{"compound": "K2NiF4-type Ba2SnO4", "method": "r²SCAN", "volume per atom [Å^3/atom]": 16, "experiment": "volume = 16.17 Å³/atom (diffraction)"}
{"compound": "Ti6PtAg", "space_group": "Pm-3, no. 200", "method": "PBEsol", "volume per atom [Å^3/atom]": 16}
{"compound": "HfTiSi2", "space_group": "Amm2, no. 38", "method": "r²SCAN", "volume per atom [Å^3/atom]": 16}
{"compound": "YAu4", "space_group": "I4/mmm", "method": "PBEsol", "volume per atom [Å^3/atom]": 20}
{"compound": "Ag3Cu", "space_group": "Pmm2, no. 25", "method": "HSE06", "volume per atom [Å^3/atom]": 16}
{"compound": "B5N4Sb", "space_group": "Imm2, no. 44", "method": "PET-OMat-S (machine-learned potential)", "volume per atom [Å^3/atom]": 8}
{"compound": "Sn2PtWS3Se5", "space_group": "Pm", "method": "optPBE-vdW", "volume per atom [Å^3/atom]": 25}
{"compound": "TiCo2In", "space_group": "Fm-3m, no. 225", "method": "r²SCAN", "remark": "doubtful", "volume per atom [Å^3/atom]": 14}
{"compound": "CrAlH6", "space_group": "R-3, no. 148", "method": "PET-OMat-S (machine-learned potential)", "volume per atom [Å^3/atom]": 9}
{"compound": "Co2ZnSi", "space_group": "Cmmm, no. 65", "method": "MACE-MPA-0 (machine-learned potential)", "volume per atom [Å^3/atom]": 11}
{"compound": "CsK3H4O4", "space_group": "P1, no. 1", "method": "r²SCAN", "volume per atom [Å^3/atom]": 15}
{"compound": "Ga3Al2BN6", "space_group": "P3m1, no. 156", "method": "PET-OMat-S (machine-learned potential)", "volume per atom [Å^3/atom]": 10}
{"compound": "Na2In2SiGe3O12", "space_group": "P1, no. 1", "method": "r²SCAN", "volume per atom [Å^3/atom]": 12}
{"compound": "Ca2AlSi", "space_group": "Amm2, no. 38", "method": "PBEsol", "volume per atom [Å^3/atom]": 25}
{"compound": "SrAg2Se2", "space_group": "P-3m1", "method": "PBEsol", "volume per atom [Å^3/atom]": 24}
{"compound": "Ta2NbRu", "space_group": "P4/mmm, no. 123", "method": "r²SCAN", "volume per atom [Å^3/atom]": 17}
{"compound": "LaInF6", "space_group": "Fm-3m, no. 225", "system": "-1% biaxial strain in the (001) plane", "method": "PBEsol", "volume per atom [Å^3/atom]": 21}
{"compound": "Ni2CuAl3", "space_group": "Cmmm, no. 65", "system": "at 5 GPa", "method": "r2SCAN+rVV10", "volume per atom [Å^3/atom]": 12}
{"compound": "TiNb2Al9", "space_group": "Fmmm, no. 69", "system": "at 10 GPa", "method": "PET-OMat-S (machine-learned potential)", "volume per atom [Å^3/atom]": 15}
{"compound": "CsRbLi4I6", "space_group": "C2/m, no. 12", "method": "PET-MAD-S 1.6 (machine-learned potential)", "volume per atom [Å^3/atom]": 36}
{"compound": "Ga4AlAs5", "space_group": "I-4m2", "method": "HSE06", "volume per atom [Å^3/atom]": 23}
{"compound": "Sc2SnN", "space_group": "Immm, no. 71", "method": "PET-OMAD-S (machine-learned potential)", "remark": "doubtful: it relaxed to a cell whose proportions differ from the given one's by over 8%", "volume per atom [Å^3/atom]": 19}
{"compound": "rhombohedral LaFeO3", "method": "PBEsol", "remark": "doubtful", "volume per atom [Å^3/atom]": 11, "experiment": "LaFeO3 (Pnma): volume = 12.11 Å³/atom (diffraction)"}
{"compound": "KBiSSe", "space_group": "R3m, no. 160", "method": "PBEsol", "volume per atom [Å^3/atom]": 28}
{"compound": "PtSeS", "space_group": "P3m1, no. 156", "method": "rev-vdW-DF2", "volume per atom [Å^3/atom]": 20}
{"compound": "CoPtSi4", "space_group": "P4/mmm, no. 123", "system": "at 3 GPa", "method": "r²SCAN", "volume per atom [Å^3/atom]": 14}
{"compound": "fluorite-type SrCl2", "space_group": "Fm-3m", "method": "PBEsol+D3(BJ)", "volume per atom [Å^3/atom]": 27, "experiment": "volume = 28.30 Å³/atom (diffraction)"}
{"compound": "Mn2Ru4Al3In3", "space_group": "I4/mmm", "method": "HSE06", "volume per atom [Å^3/atom]": 16}
{"compound": "Lu2PdAg", "space_group": "P4/mmm, no. 123", "method": "HSE06", "volume per atom [Å^3/atom]": 22}
{"compound": "CaHfN2", "space_group": "I41/amd", "method": "HSE06", "volume per atom [Å^3/atom]": 13}
{"compound": "Ta2Mo5", "space_group": "I4/mmm, no. 139", "method": "r²SCAN", "volume per atom [Å^3/atom]": 16}
{"compound": "InAlNSb", "space_group": "P222_1, no. 17", "method": "HSEsol", "remark": "doubtful: it relaxed to a cell whose proportions differ from the given one's by over 8%", "volume per atom [Å^3/atom]": 20}